## HfVSn (I4/mmm, #139)
DFT-r2SCAN results
unit-cell edge length a: 3.927 angstrom
c: 14.91 angstrom
mass density: 10.06 g/cc
mean nearest-neighbour (NN) spacing: 2.789 angstrom
average distance from Hf to its 5 nearest neighbors: 2.867 angstrom

## ordered Si0.5Sn0.5 (Imm2, #44), [001] axis strained uniaxially by -4.5%
DFT-r2SCAN results
unit-cell edge length a: 4.283 angstrom
lattice parameter b: 7.474 angstrom
c: 6.993 angstrom
mass density: 4.356 g/cc
mean nearest-neighbour (NN) spacing: 2.474 angstrom
distance from silicon to the closest atom in its first coordination shell: 2.363 angstrom

## ordered ZnS0.5Te0.5 (P3m1, #156), [0001] axis strained uniaxially by -1.5%
DFT-r2SCAN results
unit-cell edge length a: 4.082 angstrom
c: 6.586 angstrom
mass density: 5.075 g/cc
mean nearest-neighbour (NN) spacing: 2.409 angstrom
distance from sulfur to the closest atom in its first coordination shell: 2.315 angstrom
longest S bond length in the first coordination shell: 2.438 angstrom

## Ge2BiSbTe5 (Cm, #8)
DFT-r2SCAN results
unit-cell edge length a: 13.72 angstrom
lattice parameter b: 6.132 angstrom
c: 9.688 angstrom
mass density: 6.283 g/cc
mean nearest-neighbour (NN) spacing: 2.815 angstrom
interaxial angle β in the conventional cell: 133.7 °

## LaAt3 (Cmcm)
r2SCAN+D3(BJ) results
unit-cell edge length a: 4.497 angstrom
lattice parameter b: 14.60 angstrom
c: 10.40 angstrom
mass density: 7.480 g/cc
mean nearest-neighbour (NN) spacing: 3.341 angstrom

## Au4Si (I-42m, #121)
DFT-r2SCAN results
unit-cell edge length a: 5.734 angstrom
c: 5.497 angstrom
mass density: 14.99 g/cc
mean nearest-neighbour (NN) spacing: 2.492 angstrom
average distance from Si to its 8 nearest neighbors: 2.522 angstrom

## ordered ScSe0.5S0.5 (R3m, #160)
DFT-r2SCAN results
unit-cell edge length a: 3.685 angstrom
c: 19.40 angstrom
mass density: 4.388 g/cc
mean nearest-neighbour (NN) spacing: 2.609 angstrom
d_min(Sc–any atom): 2.541 angstrom

## Zn3Al (C2/m, #12), (010)-plane biaxial strain: -1%
DFT-r2SCAN results
unit-cell edge length a: 8.687 angstrom
c: 4.666 angstrom
mean nearest-neighbour (NN) spacing: 2.606 angstrom
distance from zinc to the closest atom in its first coordination shell: 2.601 angstrom

## Ga2NAs (P3m1, #156), (0001)-plane biaxial strain: -0.5%
DFT-r2SCAN results
unit-cell edge length a: 3.566 angstrom
c: 6.014 angstrom
mass density: 5.725 g/cc
mean nearest-neighbour (NN) spacing: 2.089 angstrom
distance from arsenic to the closest atom in its first coordination shell: 2.330 angstrom
longest As bond length in the first coordination shell: 2.452 angstrom

## Cd2Zn2S3Te (R3m, #160)
DFT-r2SCAN results
unit-cell edge length a: 4.075 angstrom
c: 40.85 angstrom
mass density: 4.912 g/cc
mean nearest-neighbour (NN) spacing: 2.441 angstrom

## rhombohedral GeTe, (0001)-plane biaxial strain: -0.5%
DFT-r2SCAN results
unit-cell edge length a: 4.166 angstrom
c: 11.12 angstrom
mass density: 5.966 g/cc
mean nearest-neighbour (NN) spacing: 2.807 angstrom
distance from tellurium to the closest atom in its first coordination shell: 2.807 angstrom
longest Te bond length in the first coordination shell: 3.301 angstrom
lab value: unstrained GeTe (R3m): a = 4.16, c = 10.677 Å (powder XRD), density = 6.14 g/cm³

## Pd3PtAg2S6 (P-3m1), at 16 GPa
DFT-HSE06 results
unit-cell edge length a: 6.747 angstrom
c: 4.847 angstrom
mass density: 8.016 g/cc
mean nearest-neighbour (NN) spacing: 2.341 angstrom
distance from sulfur to the closest atom in its first coordination shell: 2.283 angstrom
longest S bond length in the first coordination shell: 2.342 angstrom

## Mo2Ru3Ni (P3m1, #156)
DFT-r2SCAN results
unit-cell edge length a: 2.721 angstrom
c: 12.89 angstrom
mass density: 11.12 g/cc
mean nearest-neighbour (NN) spacing: 2.632 angstrom
distance from ruthenium to the closest atom in its first coordination shell: 2.570 angstrom
longest Ru bond length in the first coordination shell: 2.737 angstrom

## Nb5Cu (P4/mmm)
DFT-r2SCAN results
unit-cell edge length a: 3.327 angstrom
c: 9.190 angstrom
mass density: 8.618 g/cc
mean nearest-neighbour (NN) spacing: 2.788 angstrom

## InAlB2N4 (Pm)
DFT-r2SCAN results
unit-cell edge length a: 4.744 angstrom
lattice parameter b: 2.894 angstrom
c: 5.276 angstrom
mass density: 5.030 g/cc
mean nearest-neighbour (NN) spacing: 1.694 angstrom
interaxial angle β in the conventional cell: 90.33 °

## MgCdHg3S5 (R3m, #160), (10-10)-plane biaxial strain: -1.5%
DFT-r2SCAN results
unit-cell edge length a: 4.192 angstrom
c: 49.87 angstrom
mass density: 5.999 g/cc
mean nearest-neighbour (NN) spacing: 2.511 angstrom
distance from magnesium to the closest atom in its first coordination shell: 2.436 angstrom
longest Mg bond length in the first coordination shell: 2.491 angstrom